Calculated properties

In₄PAs₂Sb (R3m); PBEsol; average volume per atom 29 Å3/atom
Cd3ZnS4 (P-43m); PBEsol; average volume per atom 23 Å3/atom
Pb₂BiTaO₆ (Amm2); PBEsol; average volume per atom 17 Å3/atom
CuZn₂AlSe₄ (I4̄2m); PBE; average volume per atom 23 Å3/atom
Sc2InAlN4 (R3m), +1% biaxial strain in the (0001) plane; PBEsol; average volume per atom 11 Å3/atom
Cs2ZrI6 (Fm-3m); PET-MAD-S 1.6+D3(BJ) (machine-learned potential); average volume per atom 43 Å3/atom
AgTaO₃ (R3̄c); PET-MAD-S 1.6 (machine-learned potential); average volume per atom 12 Å3/atom; vs measured: AgTaO3 (R3c): volume 12.10 Å³/atom (diffraction)
InGaCl2Br2 (C2/m), +2% biaxial strain in the (100) plane; rev-vdW-DF2; average volume per atom 28 Å3/atom
W₂Se₃S (Cm); r2SCAN+rVV10; average volume per atom 20 Å3/atom
Lu₃Si₂F (P4̄m2); PBEsol; average volume per atom 21 Å3/atom
HfZrN₂ (P1̄); PBEsol; average volume per atom 12 Å3/atom
RbK₂Mn₂F₇ (I4/mmm), +1.5% equibiaxial strain in (001); r2SCAN (remark: not the ground state); average volume per atom 16 Å3/atom